We ran DFT-PBEsol on a free-standing 2D crystal of MgCuCl4 and found that its mean distance to the nearest neighbour is 2.356 Å, its height between the outermost atoms is 2.982 Å, its lattice constant a is 3.615 Å, its lattice constant b is 12.02 Å and its mean distance from the Cu site to its 6 nearest neighbours is 2.417 Å. We ran rev-vdW-DF2 on Mo3VSe4Te4 (space group Cm) (+0.5% uniaxial strain along [100]) and found that its density of states within about 0.4 eV of the Fermi level is 0.482 states/eV per atom, its energy relative to the unstrained cell is 0.063 meV/atom and its uniaxial stress, positive in tension is 0.189 GPa. We ran DFT-PBE on Ba2SnTiO6 (space group P4/mmm) (+1.5% biaxial strain in the (001) plane) (remark: without LO-TO splitting) and found that its highest zone-center phonon is 662 cm⁻¹. When PtMoTe4 (space group No. 164) is calculated with rev-vdW-DF2, the volume is 25.6 Å³ per atom. We ran PBE+U on Gd6Pd7Ga8Al8 (space group No. 225) and found that its formation energy is -0.68 eV per atom. We ran PET-OMat-S (machine-learned potential) on RuNiSi (space group No. 216) and found that its formation energy is 0.07 eV per atom. When CdTiO3 (space group R32) is calculated with DFT-PBEsol, the formation energy is -2.28 eV per atom. In experiments on CdTiO3 (R-3), the formation enthalpy is -1231 kJ/mol (298 K, Barin's thermochemical tables). We ran PW91 on BaPd2P2 (space group No. 139) (initial space group I4/mmm) and found that its calculated band gap is 0.00 eV. We ran HSE06@PBE on a sheet of InSb3Se4Te2 (remark: doubtful) and found that its ionization energy is 5.54 eV. When Pt2CuAl5 (space group No. 6) (under biaxial strain of -1.5% in the (010) plane) is calculated with DFT-PBEsol, the volume is 14.6 Å³ per atom. When Hf2TaSe6 (space group P-3m1) (+4.5% shear strain between [11-20] and [1-100]) is calculated with optB88-vdW, the density of states within about 0.2 eV of the Fermi level is 0.282 states/eV per atom. We ran DFT-PBE on MoWRu4Co2 (space group No. 187) (under biaxial strain of -2% in the (0001) plane) and found that its magnetic moment is 0.36 μB per atom.